Computed values

| formula | space group | system | method | remark | computed band-gap energy [eV] | experimental value |
|---|---|---|---|---|---|---|
| Cu3Au-type PaIr3 | - | biaxial ε_∥ = -2.4%, (001) plane | WC | - | 0.00 | - |
| orthorhombic MgSn2ZnO4 | Pmmm | constrained to the MgCu2ZnO4 lattice | DFT (PBEsol) | - | 0.00 | - |
| monoclinic Hf2Nb2Mo2C5 | Cm | biaxial ε_∥ = +0.8%, (001) plane | DFT (PBEsol) | - | 0.00 | - |
| orthorhombic zirconium germanate (ZrGeO4) | Cmmm | - | DFT-LDA | - | 1.38 | - |
| tetragonal KLaSn2O6 | P4/mmm | - | DFT (PBEsol) | - | 1.49 | - |
| trigonal ordered Ge0.875Si0.125 | P3m1 | biaxial ε_∥ = -1%, (0001) plane | DFT (PBEsol) | - | 0.00 | - |
| ordered MoS1.5Se0.5 | - | 2D sheet, ε_biax = -1% in plane | HSE06@PBE | - | 2.29 | - |
| cubic SrPbTi2O6 | Fm-3m | constrained to the SrCaTi2O6 lattice | HSE06 hybrid DFT | - | 3.11 | Pb0.5Sr0.5TiO3 (alloy): optical gap = 3.55 eV (film) |
| trigonal HfTa3C2As2 | P3m1 | - | DFT-LDA | - | 0.00 | - |
| monoclinic ordered Si0.5Ge2.5N4 | Pm | biaxial ε_∥ = -2%, (010) plane | HSE06@PBE | - | 4.30 | - |
| hexagonal ordered W0.5Mo0.5Se2 | P-6m2 | biaxial ε_∥ = +1.6%, (0001) plane | PBE0@PBE | - | 1.83 | W0.5Mo0.5Se2 (monolayer, P63/mmc): optical gap = 1.63 eV (monolayer, 12 K, photoluminescence) |
| monoclinic HfSnS2Se2 | Pm | under uniaxial strain of +2% in the [001] direction | HSEsol | - | 0.00 | - |
| tetragonal NiCu8Sb3 | I-4m2 | - | DFT (PBEsol) | - | 0.00 | - |
| ordered GaSe0.75S0.25 | - | 2D sheet | HSEsol | - | 3.05 | - |
| orthorhombic TaW2ReSe8 | Pmm2 | under uniaxial strain of +1.6% in the [001] direction | DFT (PBE) | - | 0.00 | - |
| orthorhombic CoPtPdZn | Pmm2 | - | DFT (PBEsol) | - | 0.00 | - |
| rhombohedral Al2PBi | R3m | - | SCAN | - | 0.00 | - |
| trigonal ordered Si0.5Ge0.5 | P3m1 | - | HSEsol | - | 0.91 | Si0.5Ge0.5 (alloy, amorphous): optical gap = 1.43 eV (film, hydrogenated a-Si,Ge:H, about 50 at.% Ge, magnetron sputtered, Tauc plot) |
| SnZrNb2S8 | P3m1 | +0.8% biaxial strain in the (0001) plane | GFN1-xTB (tight binding) | doubtful: it relaxed to a cell whose proportions differ from the given one's by over 8% | 0.00 | - |
| monoclinic InCuO | C2/c | at 2.5 gigapascals | r2SCAN+D3(BJ) | - | 0.00 | - |
| wurtzite AlN | P63mc | - | PBEsol0 | - | 6.34 | band gap = 6.2 eV (2H, direct) |
| trigonal silicon carbide (SiC) | P3m1 | +2.25% shear, axes [0001] and [1-100] | r2SCAN meta-GGA | - | 2.00 | unstrained SiC (α (wurtzite), P63mc): band gap = 3.3 eV (indirect) |
| rhombohedral BiSbSeTe2 | R3m | biaxial ε_∥ = +3.6%, (0001) plane | DFT-LDA | - | 0.00 | - |
| ThPt3 | Pm-3m | - | r2SCAN meta-GGA | - | 0.00 | - |